vdW-DF2 gives WSn2PtTe8 [P3m1] (remark: doubtful: it includes the strain energy of another functional's geometry) an energy of formation of 0.10 eV per atom.
DFT-r2SCAN predicts that B5AlN4P2 [#146] has a volume of 9.0 Å³ per atom.
PET-MAD-S 1.6 (machine-learned potential) predicts that KCsNH5 [#8] has a volume of 17.9 Å³ per atom.
GLLB-SC gives Hf3ZrS8 [R-3m] a calculated smallest direct gap of 2.092 eV.
DFT-PBEsol gives Cu2MnHfS4 [Fmm2] a volume of 19.3 Å³ per atom.
DFT (LDA) predicts that Al3AuO6 [P-1] (at 2 GPa) has a calculated smallest direct gap of 1.721 eV.
DFT-PBEsol predicts that Pb6SiSe8 [#216] (remark: doubtful) has a hole mass (harmonic mean over directions) of 0.706 m_e.
DFT-r2SCAN predicts that V2MoSn intermetallic [#40] (+1.5% isotropic strain within the (010) plane) has a volume of 15.8 Å³ per atom.
DFT-HSE06 predicts that Al2AgCuS2Te2 [#5] (P1 ordered phase, 50% dissimilar pairs) has a volume of 24.2 Å³ per atom.
PET-OMAD-S (machine-learned potential) gives Ti5Mg3 intermetallic [#65] an energy of formation of 0.19 eV per atom.
DFT-HSE06 gives Al7Sb5As2 [#160] a volume of 27.4 Å³ per atom.
DFT-r2SCAN gives AgCa2GaS4 [Pmn21] (remark: doubtful) a hole mass (harmonic mean over directions) of 2.787 m_e.
DFT-PBEsol gives the magnesium tin arsenide MgSn2As2 [#36] (ε_[100] = +2%, uniaxial) a uniaxial stress, positive in tension of 0.992 GPa.
DFT-PBEsol gives U2N2Te [#164] (remark: doubtful) a largest spin moment on one atom of 1.400 μB.
DFT (LDA) gives the yttrium arsenide Y2As [#129] a volume of 23.2 Å³ per atom.
rev-vdW-DF2 predicts that SrCaAs4O8 [Cm] has an energy of formation of -1.94 eV per atom.
DFT-PBEsol gives MoRhCoCu intermetallic [#216] (remark: not the ground state) a lowest optical phonon at the zone centre (negative if imaginary) of 166.4 cm⁻¹.
HSE06+D3(BJ) gives C2Sb2O6S2 [#15] (under 6 GPa) a mean electron mass of 0.86 electron masses.
r²SCAN+SOC gives HfV2In intermetallic [#123] (fixed HfZr2In cell) a net moment of 1.21 μB per atom.
r²SCAN+rVV10 predicts that CrP2Se6 [R3] (+1.5% biaxial strain in the (0001) plane) has a net moment of 0.22 μB per atom.
DFT-r2SCAN predicts that Ni3Pd6Sn2Bi [P3m1] has a calculated band gap of 0.00 eV.
DFT-PBEsol predicts that Mn7Ni intermetallic [#139] (remark: not the ground state; doubtful) has an energy of formation of 0.00 eV per atom.
DFT-r2SCAN gives LaCoZn3 intermetallic [#221] (under 5 GPa) a volume of 18.3 Å³ per atom.
MEAM (force field) gives Fe3Al2 intermetallic [#43] a volume of 12.6 Å³ per atom.
rev-vdW-DF2 predicts that the copper molybdenum bromide Cu2MoBr6 [#148] has a volume of 25.5 Å³ per atom.
MS-B86bl predicts that the cobalt chromium rhodium selenide CoCrRhSe4 [#8] (↑↑↓ spin order) has a calculated band gap of 0.00 eV.
DFT-HSE06 gives the copper selenide Cu2Se [#63] (remark: doubtful) a calculated smallest direct gap of 1.228 eV. Experimentally, Cu2Se (fluorite, Fm-3m) has a band gap of 1.2 eV (300 K, direct, uncertain).
DFT-PBEsol gives Y4SbTe3S [#8] an energy of formation of -1.52 eV per atom.
SevenNet-l3i5 (machine-learned potential) gives the vanadium nickel germanide VNiGe [#187] a lowest optical phonon at the zone centre (negative if imaginary) of 63.62 cm⁻¹.
mBJ gives tetragonal WNiSr2O6 a largest spin moment on one atom of 1.800 μB. Experimentally, it has an ordered moment of 1.9 μB (tetragonal B-site ordered double perovskite, for Ni, 1.5 K, neutron powder diffraction).
PET-OMat-S (machine-learned potential) gives the scandium thallium carbide Sc3TlC [#221] a longitudinal speed of sound in a polycrystal of 5.716 km/s, a transverse speed of sound in a polycrystal of 3.615 km/s and an elastic Debye temperature of 444.4 K.
MACE-MPA-0 (machine-learned potential) predicts that CoPdNiSi6 [P3m1] (remark: without LO-TO splitting) has a top optical phonon of 356 cm⁻¹.